VHfTaC3 (P-3m1), P-3m1 order with 0% unlike pairs
functional: GGA-PBEsol
density of states within about 0.4 eV of the Fermi level: 0.319 states/eV per atom

hcp Al (P6_3/mmc), -1.6% biaxial strain in the (0001) plane
functional: MEAM (force field)
volume: 16.3 Å³/atom
measured: unstrained Al (Fm-3m): volume = 16.60 Å³/atom (diffraction)

marcasite-type RuSb2 (Pnnm), -2% biaxial strain in the (001) plane
functional: r2SCAN meta-GGA
longest distance from Ru to its first shell of neighbours: 2.636 Å
strain normal to the (001) plane: 1.232 %

HfZrO4 (I-4m2)
functional: GW (G₀W₀@PBE)
computed band gap: 5.96 eV

VS2, 2D slab
functional: DFT-LDA
lattice constant a: 3.090 Å
mean distance to the nearest neighbour: 2.310 Å
height between the outermost atoms: 2.933 Å

MgCd3Te4 (P3m1), +1% uniaxial strain along [11-20]
functional: DFT-LDA
energy relative to the unstrained cell: 0.375 meV/atom
uniaxial stress, positive in tension: 0.394 GPa

Ti (Im-3m)
functional: GGA-PBE
density of states within about 0.2 eV of the Fermi level: 2.303 states/eV per atom
mean Fermi velocity: 2.975 10⁵ m/s

Ga3AlAs4 (P3m1)
functional: GW (G₀W₀@PBE)
computed smallest direct gap: 1.342 eV
measured: Ga0.75Al0.25As (alloy, F-43m): band gap = 1.81 eV (film, 300 K, direct, reflectivity)

Au2InSn2Sb (P-4m2)
functional: MACE-MPA-0 (machine-learned potential)
shear modulus (Hill average): 7.49 GPa
Young's modulus (Hill average): 21.63 GPa
elastic constant C11: 77.94 GPa
elastic constant C12: 63.89 GPa
elastic constant C13: 51.30 GPa
elastic constant C33: 91.75 GPa

Si2GeO6 (C222)
functional: MS2
computed smallest direct gap: 5.057 eV

AlBN2 (Amm2), at 1 GPa
functional: rev-vdW-DF2
lattice constant a: 5.470 Å
lattice constant b: 2.783 Å
lattice constant c: 15.08 Å
density: 2.856 g/cm³
mean distance to the nearest neighbour: 1.572 Å
shortest distance from N to its first shell of neighbours: 1.425 Å

Ga2S2Se (P-3m1)
functional: DFT-LDA
density of states within about 0.2 eV of the Fermi level: 0.454 states/eV per atom

ScN (P6_3/mmc)
functional: SevenNet-l3i5 (machine-learned potential)
elastic Debye temperature: 756.1 K
measured: ScN (Fm-3m): Debye temperature = 721 K

TiPdPt2Si3Ge (Pm), -1.5% uniaxial strain along [001]
functional: PET-OMat-S (machine-learned potential)
volume: 15.8 Å³/atom

Y3LuO6 (R3), +3.6% biaxial strain in the (0001) plane, other dimensions held
functional: GGA-PBE
remark: doubtful
energy relative to the unstrained cell: 40.65 meV/atom

La2ScNbO7 (Ama2)
functional: DFT-LDA
volume: 13.1 Å³/atom